Computed values

crystal & symmetry & case & experiment & theory & remark & result \\
\hline
HfTi$_{2}$Co$_{3}$Ge$_{2}$Si & Pm & - & - & r2SCAN & - & electronic DOS in a window of about ±0.4 eV centered on the Fermi energy 0.650 states/eV per atom \\
copper chromium disulfide (CuCrS$_{2}$) & R3m & neutral interstitial S, simulation box of 28 atoms & - & r2SCAN+rVV10 & - & total spin moment per cell 21 μ_B; largest local magnetic moment (spin contribution) 2.739 μ_B \\
CdPO$_{3}$ & - & ultrathin sheet & - & PBE & - & electron affinity χ 6.25 eV \\
Ga4AlN3P2 & R3m & - & - & MACE-MPA-0 (machine-learned potential) & without LO-TO splitting & highest-frequency Γ mode without LO–TO splitting 640 cm-1 \\
Ti$_{6}$CSi$_{2}$ & P-62m & - & - & LAK & - & electronic DOS in a window of about ±0.4 eV centered on the Fermi energy 0.437 states/eV per atom \\
LiCa$_{4}$GaAs$_{4}$ & Cm & - & - & PBE & - & unit-cell parameter a 16.03 angstrom; b-axis length 4.237 angstrom; lattice parameter c 7.226 angstrom; density 3.631 g/cm^3; mean nearest-neighbour distance 2.684 angstrom; β angle of the conventional unit cell 90.30 ° \\
Zr2TiN3 & P-3m1 & neutral Ti vacancy, 24-atom cell & - & PBEsol & - & average outward displacement of the defect's nearest neighbors 0.100 angstrom; displacement d$_{max}$ of the most displaced host atom 0.100 angstrom \\
NbW3S5Se3 & Cm & - & - & optB86b-vdW & doubtful & electronic DOS in a window of about ±0.4 eV centered on the Fermi energy 0.257 states/eV per atom \\
Sc$_{2}$AlN$_{3}$ & Immm & (001) surface plane, thickness t = 18.3 Å & - & PBE & doubtful: it includes the strain energy of another functional's geometry & E$_{surf}$ 2.55 J m⁻² \\
OsRuAl$_{4}$ & C2/m & (110) surface plane, thickness t = 5.9 Å & - & PET-OMAD-S (machine-learned potential) & - & E$_{surf}$ 2.36 J m⁻² \\
chalcopyrite silver thiogallate & - & (110) surface plane, thickness t = 4.0 Å & - & HSE06@PBE & - & ionisation energy 7.11 eV \\
SbVO$_{4}$ & I-4m2 & (100) surface plane, thickness t = 3.9 Å & - & PBE & - & ionisation energy 6.78 eV \\
TiCuAl$_{4}$ & I4/mmm & Ge-for-Al substitution, 1/16 substitution & - & PET-OMAD-S (machine-learned potential) & - & substitution energy -0.72 eV \\
Co & Fm-3m & (001) surface, 12.1 Å film & Co (Fm-3m): mean surface energy = 2.282 J/m² (high temperature, near melting point) & MEAM (force field) & - & E$_{surf}$ 2.11 J m⁻² \\
BaNiF4 & Cmc21 & - & volume = 14.59 Å³/atom (296 K, diffraction) & PET-OMat-S (machine-learned potential) & - & atomic volume 15.3 Å3/atom \\
GaTe & R3m & sheet, 1 layer & GaTe (C2/m): ionisation energy = 4.95 eV & r2SCAN+rVV10 & - & ionisation energy 5.58 eV \\
double perovskite Sr$_{2}$LiReO$_{6}$ & Fm-3m & - & - & SevenNet-l3i5 (machine-learned potential) & - & atomic volume 12.6 Å3/atom \\
alpha-tin & Fd-3m & (001) surface plane, H-terminated 11.6 Å slab & - & r2SCAN+SOC & doubtful: it includes the strain energy of another functional's geometry & E$_{surf}$ with the bulk solid and H$_{2}$ molecules as reference states 0.676 J m⁻² \\
SnSi$_{2}$Ge$_{3}$ & P3m1 & (11-20) surface plane, H-terminated 6.1 Å slab & - & PBEsol & - & theoretical E$_{gap}$ 1.34 eV \\
Ge$_{3}$Si$_{3}$N$_{8}$ & P-6 & Sb-for-Ge substitution, 1/6 substitution & - & PBE & - & unit-cell parameter a 7.998 angstrom; lattice parameter c 3.050 angstrom; average of the 4 shortest interatomic distances from the doping site 2.064 angstrom; atomic volume change ΔΩ/Ω$_{0}$ 3.320 % \\
GaAlO$_{3}$ & R3c & (11-20) surface plane, thickness t = 4.9 Å & GaAlO3 (alloy, R-3c): band gap = 6.45 eV (film, XPS energy-loss onset) & PBE & - & theoretical E$_{gap}$ 2.06 eV \\
Sb2STe2 & P1 & Ge substituting for Sb (site 4 of 6), 1 in 12 & - & PBE+D3(BJ) & doubtful & substitution energy 0.03 eV \\
V$_{2}$TaNbO$_{8}$ & Immm & - & - & PBE & - & ΔH$_{f}$ -2.55 eV atom⁻¹ \\
SnZnSe$_{2}$ & R3m & - & - & r2SCAN+D3(BJ) & doubtful & m$_{e}$* 0.14 m₀ \\